DFT results

VTaTiSi6 [No. 3], +1% axial strain in the [010] direction by r2SCAN => volume 13.8 Å³/atom
CoZn4O5 [P3m1] by PET-OMat-S (machine-learned potential) => volume 12.4 Å³/atom
MgZnTe2O8 [P2] by PET-OMat-S (machine-learned potential) => volume 11.6 Å³/atom
Ru2ScLiO6 [No. 121] by r2SCAN => volume 10.9 Å³/atom
SnSi5 [No. 44] by optB86b-vdW => volume 22.4 Å³/atom
PbZrN2 [P3m1] by PET-OMAD-S+D3(BJ) (machine-learned potential) => volume 18.6 Å³/atom
layered perovskite Ta2SrLi2O7 [No. 139] by r2SCAN => volume 11.9 Å³/atom; vs expt.: volume = 11.83 Å³/atom (diffraction)
B1 lithium bromide by PBE => volume 21.2 Å³/atom; vs expt.: volume = 20.81 Å³/atom (diffraction)
PtNi [No. 156], (11-20) plane strained biaxially by +0.8% by PET-OMat-S (machine-learned potential) => volume 13.6 Å³/atom
Co6Ge2Si [No. 174] by PET-OMat-S (machine-learned potential) => volume 11.5 Å³/atom
ordered Sn0.5Si0.5O2 [No. 3], at a pressure of 4.5 GPa by MACE-MPA-0 (machine-learned potential) => volume 13.3 Å³/atom
ordered Ge1.5Sn1.5N4 [No. 166], (11-20) plane strained biaxially by -1% by SevenNet-l3i5 (machine-learned potential) => volume 11.8 Å³/atom
SnGe [R3m] by GFN1-xTB (tight binding) => volume 28.5 Å³/atom
ordered Zn0.5Hg0.5I2 [No. 115] by PET-OMat-S+D3(BJ) (machine-learned potential) => volume 37.8 Å³/atom
Nb3Au [Pm-3n], -3% uniaxial strain along [111] by PBEsol => volume 17.2 Å³/atom; vs expt.: unstrained Nb3Au (Pm-3n): volume = 17.56 Å³/atom (diffraction)
SnPdNiAu [No. 156] by PBE => volume 18.8 Å³/atom